[DFT-PBEsol] stannite Cu2CdSnSe4 (I-42m), -1% uniaxial strain along [100]: energy relative to the unstrained cell = 0.267 meV/atom, uniaxial stress, positive in tension = -0.334 GPa
[DFT-HSE06] Cu2ZnSiS4 (Pmn21), +0.75% uniaxial strain along [001]: volume = 18.3 Å³ per atom [expt.: unstrained Cu2ZnSiS4 (Pmn21): volume 18.26 Å³/atom (296 K, diffraction)]
[DFT-PBEsol] Co2NiAg3 (P3m1), (0001)-plane biaxial strain: +2% (remark: doubtful): energy relative to the unstrained cell = 10.11 meV/atom
[DFT-r2SCAN] LaCuSb2O7Cl (P4/mmm): energy of formation = -1.76 eV per atom
[PET-OMat-S (machine-learned potential)] Fe5CoPt6 (Immm): bulk modulus = 190 GPa
[DFT-r2SCAN] HfIrCuIn (F-43m): bulk modulus = 176 GPa
[PET-MAD-S 1.6 (machine-learned potential)] CaH2 (Fm-3m), (001)-plane biaxial strain: +0.5%: volume = 13.1 Å³ per atom [expt.: unstrained CaH2 (Pnma): volume 11.98 Å³/atom (diffraction)]
[MACE-MPA-0 (machine-learned potential)] Bi2Ge2Se7 (C2/m): bulk modulus = 11 GPa
[DFT-PBEsol] Ti2Ta2CoAl7 (Imm2), (001)-plane biaxial strain: -1.5%: density of states within about 0.4 eV of the Fermi level = 0.588 states/eV per atom, spin polarisation near the Fermi level = -1.80 %, largest spin moment on one atom = 0.415 μB, energy relative to the unstrained cell = 5.517 meV/atom, mean in-plane stress, positive in tension = -3.934 GPa
[r2SCAN+rVV10] GaS (R-3m), -1% biaxial strain in the (10-10) plane: mean electron mass = 0.52 electron masses
[HSE06+D3(BJ)] C12H12F4CuN2 (P-1) (remark: doubtful): mean electron mass = 1.83 electron masses
[rMS-RPBEl] Ge3Si4C3 (R3m), ε_[11-20] = +4.5%, uniaxial: density of states within about 0.2 eV of the Fermi level = 0.102 states/eV per atom
[SCAN0] YBiCu2Te4 (P2/m): calculated smallest direct gap = 2.601 eV, median energy of the optical transitions = 4.473 eV
[LAK] In4PSb3 (I-42m): energy of formation = -0.34 eV per atom
[r2SCAN+rVV10] C6H10Cl4N4Pt (P-1), at 0.5 GPa: calculated smallest direct gap = 2.702 eV
[HSE06+D3] CAtN (R3m) (remark: doubtful): hole mass (harmonic mean over directions) = 1.092 m_e
[SevenNet-l3i5 (machine-learned potential)] Mg2ZrCu (Cmcm): energy of formation = -0.05 eV per atom
[DFT-PBEsol] Rh2CoPtAl4 (R-3m), (0001)-plane biaxial strain: +2%: lattice constant a = 4.273 Å, lattice constant c = 20.30 Å, density = 8.811 g/cm³, mean distance to the nearest neighbour = 2.488 Å, shortest distance from Al to its first shell of neighbours = 2.444 Å, longest distance from Al to its first shell of neighbours = 3.101 Å
[MS-B86bl] Y3ZrRh4 (P4/mmm), -2% biaxial strain in the (001) plane (remark: doubtful: the k-mesh, or the interpolation on it, may be too coarse): density of states within about 0.2 eV of the Fermi level = 0.462 states/eV per atom
[DFT-r2SCAN] Co8InSiAl6 (Fmmm), FM: density of states within about 0.4 eV of the Fermi level = 0.418 states/eV per atom, spin polarisation near the Fermi level = 42.40 %, largest spin moment on one atom = 0.553 μB
[PBEsol+D3(BJ)] AgGaCl4 (P-1): mean electron mass = 0.43 electron masses
[DFT-r2SCAN] MgAl2Se4 (P-42m), ordered, space group P-42m: volume = 25.2 Å³ per atom
[DFT-PBEsol] Ta2W3 (R-3m): density of states within about 0.2 eV of the Fermi level = 0.503 states/eV per atom
[SevenNet-0 (machine-learned potential)] Sr4SSe3 (P4/mmm): lowest optical phonon at the zone centre (negative if imaginary) = 45.59 cm⁻¹